DFT results

GeSnO$_{3}$ [R$\bar{3}$c] was studied in GGA-PBEsol (remark: without LO-TO splitting), where its top zone-centre optical mode equals 699 cm^-1. MgCdO2 [R-3m] was studied in r²SCAN (remark: without LO-TO splitting), where its top zone-centre optical mode equals 518 cm^-1. Within GGA-PBEsol, BaCuGa3 [I4mm] (remark: without LO-TO splitting) is found to have a top zone-centre optical mode of 176 cm^-1. CdTiO$_{3}$ [Cmc2$_{1}$] was studied in r²SCAN (remark: without LO-TO splitting), where its top zone-centre optical mode equals 705 cm^-1. In the lab, CdTiO3 (R-3) shows a highest zone-centre phonon of 694 cm⁻¹ (powder, Raman spectroscopy).